Simulation summary

GFN1-xTB (tight binding) run on Mo2S3Se in Imm2, No. 44, +3% (001) biaxial strain, out-of-plane dimension fixed (remark: doubtful: it relaxed to a cell whose proportions differ from the given one's by over 8%) finished: total energy per atom referenced to zero strain = 11.00 meV/atom, mean in-plane stress σ∥ (positive = tensile) = 2.902 GPa
PBE+D3(BJ) run on HfSSe in P3m1, No. 156, [0001] axis strained uniaxially by +1.5% finished: a = 3.653 angstrom, unit-cell edge length c = 6.014 angstrom, density = 6.918 g/cc, nearest-neighbor distance averaged over all atoms = 2.580 angstrom, minimum first-shell coordination distance d_min of Hf = 2.535 angstrom, distance from hafnium to the furthest atom in its first coordination sphere = 2.670 angstrom
DFT-LDA run on CuCo5 in P-6m2, No. 187, +3% (0001) biaxial strain, out-of-plane dimension fixed finished: magnetic moment = 1.32 μB/atom
DFT (PBE) run on TiHfC2 in P4/mmm, No. 123 finished: average DOS within approximately ±0.2 eV of the Fermi level = 0.148 states/eV per atom
WC run on AgCu2In in F-43m, at 4 GPa finished: calculated bandgap energy = 0.00 eV
LDA (VWN) run on ScGaCu2O4 in P-3m1, No. 164 (remark: doubtful) finished: mh* (harmonic average over directions) = 1.191 m_0
PW91 run on Pt2HfSSe5, 2D form, uniaxial strain εxx = -2%, x ∥ shortest lattice vector (remark: doubtful) finished: IP = 5.40 eV
DFT (PBE) run on CoLi2Cl4 in Cmmm, No. 65, -4.5% (001) biaxial strain, out-of-plane dimension fixed finished: largest on-site spin moment = 2.502 μ_B, total energy per atom referenced to zero strain = 16.97 meV/atom, mean in-plane stress σ∥ (positive = tensile) = -3.310 GPa; vs experiment: CoLi2Cl4 (Cmmm): ordered moment 2.19 μB (for Co, in a crystal that orders only below 7 K, at 3.5 K, by neutron diffraction, on a powder)
DFT-LDA run on Sn2Cd2SSe3 in Pm, on the lattice of Sn2Ge2SSe3 finished: average DOS within approximately ±0.2 eV of the Fermi level = 0.098 states/eV per atom
DFT (PBE) run on Nb2Se5 in I4/mmm, No. 139, under 2 GPa pressure finished: a = 6.821 angstrom, unit-cell edge length c = 11.47 angstrom, density = 3.614 g/cc, nearest-neighbor distance averaged over all atoms = 2.421 angstrom, minimum first-shell coordination distance d_min of Se = 2.364 angstrom, distance from selenium to the furthest atom in its first coordination sphere = 2.464 angstrom
DFT (PBE) run on Na2MoCl3Br3 in R3m finished: density = 2.936 g/cc, nearest-neighbor distance averaged over all atoms = 2.566 angstrom, a = 7.258 angstrom, unit-cell edge length c = 18.15 angstrom, average of the 12 shortest interatomic distances from the Na site = 3.660 angstrom
DFT-LDA run on ZrNi3 in Pm-3m finished: K0 = 215 GPa
DFT (PBEsol) run on Zr2CaSrO6 in P4/mmm, No. 123 finished: electron effective mass m* = 0.49 m_0
SCAN run on Hf2Nb2TiC5 in I4mm, at 8 GPa finished: average DOS within approximately ±0.2 eV of the Fermi level = 0.253 states/eV per atom
DFT (PBEsol) run on HfGe2SiO8 in Pm finished: mh* (harmonic average over directions) = 1.513 m_0
AM05 run on NbZr2Hf2O10 in R-3m, No. 166 (remark: doubtful: it includes the strain energy of another functional's geometry) finished: ΔHf = -3.27 eV per atom
MACE-MPA-0+D3(BJ) (machine-learned potential) run on Al3YO6 in R3, No. 146 finished: average volume per atom = 9.7 Å³ per atom
MACE-MPA-0 (machine-learned potential) run on AgYOTe in P3m1, No. 156 (remark: doubtful: it relaxed to a cell whose proportions differ from the given one's by over 8%) finished: lowest zone-center optical phonon frequency (negative if imaginary) = 41.73 cm-1
r2SCAN meta-GGA run on Ga4Nb3Ta3 in Amm2, No. 38 finished: average volume per atom = 16.6 Å³ per atom
DFT (PBEsol) run on PbZr3O4F6 in Fm-3m, at 16 GPa finished: a = 10.62 angstrom, density = 7.309 g/cc, nearest-neighbor distance averaged over all atoms = 2.128 angstrom, minimum first-shell coordination distance d_min of O = 2.097 angstrom, distance from oxygen to the furthest atom in its first coordination sphere = 2.097 angstrom, volumetric strain = -7.511 %
r2SCAN meta-GGA run on Mo2NbGeSi5 in Cm, No. 8 finished: average DOS within approximately ±0.2 eV of the Fermi level = 0.295 states/eV per atom
PBE+D3(BJ) run on Mo4S3Se2Te3 in Pm, No. 6 finished: ΔHf = -0.65 eV per atom
r2SCAN meta-GGA run on B1 hafnium nitride, +3% (001) biaxial strain, out-of-plane dimension fixed finished: average DOS within approximately ±0.2 eV of the Fermi level = 0.310 states/eV per atom, mean Fermi speed = 10.60 10⁵ m/s, mean in-plane stress σ∥ (positive = tensile) = 18.18 GPa
DFT (PBE) run on GeSi2 in I-4m2, +2% uniaxial strain along [001] finished: electron effective mass m* = 0.28 m_0